- orthorhombic LiSiNO in #59: G0W0+BSE ground-state direct-exciton binding energy 0.660 eV, refractive index at λ = 589 nm from the Bethe–Salpeter equation 1.966
- MgMoO4 in C2/c: HSE06+BSE ground-state direct-exciton binding energy 1.293 eV, optical gap (lowest bright exciton) 3.499 eV, refractive index at λ = 589 nm from the Bethe–Salpeter equation 2.147 [expt.: MgMoO4 (C2/m): refractive index = 1.84 (powder, at 589 nm, greatest principal value, grain immersion in white light)]